DFT results

Crystal, Symmetry, Method, Atomic volume [Å³/atom], experiment
Na2CuW2O8, No. 2, PBE, 13, -
ordered Zn0.5Cd0.5Te, No. 122, PBEsol, 31, -
SiSSe, No. 156, CHGNet 0.3.0+D3(BJ) (machine-learned potential), 19, -
TaSnSe4, No. 10, LDA, 24, -
Ni3Fe, No. 139, PET-OMat-S (machine-learned potential), 11, Ni3Fe (Pm-3m): volume = 11.14 Å³/atom (diffraction)
Sn3Si, Fmm2, PBEsol, 34, -
SiGeAs2O, P21, PBEsol, 20, -
rhombohedral SbI3, No. 148, PBE+D3(BJ), 40, volume = 42.20 Å³/atom (diffraction)
InGaAlAs3, No. 44, PBEsol, 25, -
ThSb2, P4/nmm, PET-MAD-S 1.6 (machine-learned potential), 29, volume = 28.97 Å³/atom (diffraction)
Ag3O4, P21/c, MACE-MPA-0 (machine-learned potential), 14, volume = 12.84 Å³/atom (diffraction)
SnCuO2, No. 99, rVV10, 16, -
ScAlIn2O6, No. 146, PBEsol, 11, -
CuGaS2, No. 156, SevenNet-0 (machine-learned potential), 19, CuGaS2 (I-42d): volume = 18.75 Å³/atom (diffraction)
LaY, No. 166, PET-OMat-S (machine-learned potential), 34, -
CuGaI2Br2, C2/m, PBE+D3(BJ), 28, -
ordered Cd0.5Hg0.5S0.5Se0.5, No. 160, PET-OMat-S (machine-learned potential), 28, -
ordered PbS0.5Se0.5, No. 123, MACE-MPA-0 (machine-learned potential), 29, -
Ta2ZnSi, No. 47, PBEsol, 15, -
ZnWO4, P2/c, PBEsol, 11, volume = 11.03 Å³/atom (diffraction)
ferroelectric LiTaO3, -, PBE, 11, "volume = 10.57 Å³/atom (293 K, diffraction)"
HgTiN2, No. 156, AM05, 14, -
Mg2SiGeO6, Cm, rigid-ion Morse (force field), 10, -
CSi2, No. 12, PBE, 13, -
ordered CdTe0.75S0.25, No. 221, r2SCAN, 26, -
MoPt, No. 51, PBE, 15, -
ordered Hf0.5Ti0.5NbO4, No. 35, optB88-vdW+U, 12, -
ordered Sn0.5Si0.5O2, No. 113, PBEsol, 10, -
PtNi2Si3, No. 115, PET-OMat-S (machine-learned potential), 14, -
ordered Ta0.5Nb0.5N, No. 7, RPBE, 11, -
CaLa3Sn2, P-3m1, r2SCAN, 32, -
YSiGeTaO8, No. 119, MACE-MPA-0 (machine-learned potential), 12, -